Calculated properties

| Crystal | Space group | Case | observed | Method | Remark | Result |
|---|---|---|---|---|---|---|
| CuRh3Ti2 | P-3m1, no. 164 | - | - | DFT-r2SCAN | - | energy of formation -0.73 eV/atom |
| Ca2GaO6Sb | R-3, no. 148 | (11-20) face | - | DFT-r2SCAN | - | surface energy 1.37 J/m2 |
| Cu2RuZn5 | I4/mmm, no. 139 | (112) face | - | DFT-r2SCAN | - | surface energy 1.46 J/m2 |
| Bi2SiO5 | Cmc21 | - | - | r2SCAN+D4 | - | shear modulus 53 GPa; Young's modulus 131 GPa |
| Y3GaTe2 | I4/mmm | - | - | DFT-r2SCAN | - | shear modulus 32 GPa; Young's modulus 81 GPa |
| Ag2F4Pd | I4/mmm, no. 139 | - | - | DFT-r2SCAN | - | elongation of the equilibrium shape 1; flatness of the equilibrium shape 1.23; mean surface energy of the equilibrium shape 0.26 J/m²; formation energy of a 5 nm particle -1.215 eV per atom |
| zinc oxide | - | - | - | py-sc-fermi, on r2SCAN's energies with HSE06's band edges | - | Fermi level at 300 K, above the valence-band top 0.61 eV; log10 of the free holes per cm³ at 300 K 9.8; log10 of the dissolved acceptor atoms per cm³ 19.0 |
| chalcopyrite zinc tin arsenide | - | (101) face | - | r2SCAN+rVV10 | may be polar | surface energy 0.93 J/m2 |
| CuGaGeTe4 | I-4, no. 82 | - | - | DFT-HSE06 | - | computed least direct gap 1.26 eV; computed band gap with spin-orbit coupling 0.53 eV |
| Nb16NiRu8B16 | P1 | no spin | - | DFT-r2SCAN | - | volume 11.9 Å³/atom |
| wurtzite indium phosphide | - | point defect O_i | - | r2SCAN+rVV10 | - | binding energy of one added O atom 1.37 eV; volume that one added O atom takes up 13.2 Å³; change of the cell's net moment with one O atom added 0.00 μB |
| BABF | P6_3/m, no. 176 | - | volume 12.12 Å³/atom (diffraction) | DFT-r2SCAN | - | volume 12.1 Å³/atom |
| rock-salt TiN | Fm-3m | no spin | TiN (Fm-3m): density 5.43 g/cm³ (theoretical density); TiN (cubic, Fm-3m): cohesive energy 6.63 eV per atom (atomization energy from thermochemical data at 298 K) | DFT-r2SCAN | - | density 5.42 g/cm³; cohesive energy 6.67 eV/atom; states at Fermi level 0.407 per eV per atom |
| CsCl-type OsZr | - | (110) face | - | DFT (LDA) | - | surface energy 2.65 J/m2 |
| GeHLaNi | P4/nmm, no. 129 | - | - | DFT-r2SCAN | - | volume 16.5 Å³/atom |
| barium disulfide | C2/c, no. 15 | - | - | G₀W₀@r2SCAN (with r2SCAN's spin-orbit coupling added) | - | computed least direct gap by G0W0 with spin-orbit coupling 3.54 eV; computed excess of the least direct gap over the band gap by G0W0 with spin-orbit coupling 0.02 eV |